Simulation summary

Q: What does r²SCAN give for SrNi3Ge2 (space group P63/mmc)?
A: The spectral reflectance R(λ) at 450 nm is 40 %, the spectral reflectance R(λ) at 550 nm is 47 %, the spectral reflectance R(λ) at 633 nm is 54 % and the spectral reflectance R(λ) at 650 nm is 56 %.

Q: What does r²SCAN give for Ag2PdCr2S6 (space group C2/m)?
A: The shortest Ag–S bond length is 2.37 Å, the shortest Cr–S bond length is 2.38 Å and the shortest Pd–S bond length is 2.38 Å.

Task: estimate the r²SCAN result for LaRhAs (space group P6_3/mmc).
Answer: σ_abs/V for a small spherical nanoparticle in water at λ = 400–700 nm 20 μm²/μm³ and σ_abs/V for a small spherical nanoparticle in water at λ = 700–1350 nm 6.7 μm²/μm³

Task: estimate the r²SCAN+rVV10 result for Rb3TaS4 (space group Pnma).
Answer: effective hole mass parallel to b 2.7 mₑ, mh* (∥ a) 2.9 mₑ and hole effective mass along c 7.8 mₑ

Task: estimate the r²SCAN result for Ca3Rh4Sb4 (space group Immm).
Answer: density of states at the Fermi level 0.66 per eV per atom

As measured, C5H6N2O4 (C2/c) has a volume of 9.96 Å³/atom (diffraction).
Q: What does r²SCAN+rVV10 give for C5H6N2O4 (space group C2/c)?
A: The average volume per atom is 9.1 Å3/atom.

Task: estimate the r²SCAN+U shifted to the HSE06 gap result for parabrandtite (Ca2Mn(AsO4)2·2H2O).
Answer: optical absorption edge at 1 μm⁻¹ (direct transitions only) 5.35 eV, computed energy difference ΔE (absorption onset minus band gap) 1.10 eV, optical absorption edge at 10 μm⁻¹ (direct transitions only) 6.72 eV, linear absorption coefficient (direct transitions, 589 nm) 0.00 per μm and limiting efficiency of a 0.5-micrometre-thick solar cell based on the direct absorption spectrum 0.0 %

Q: What does r²SCAN shifted to the HSE06 gap give for forsterite (Mg2SiO4)?
A: The optical absorption edge at 1 μm⁻¹ (direct transitions only) is 7.20 eV, the computed energy difference ΔE (absorption onset minus band gap) is 0.51 eV, the optical absorption edge at 10 μm⁻¹ (direct transitions only) is 7.85 eV, the linear absorption coefficient (direct transitions, 589 nm) is 0.00 per μm and the limiting efficiency of a 0.5-micrometre-thick solar cell based on the direct absorption spectrum is 0.0 %.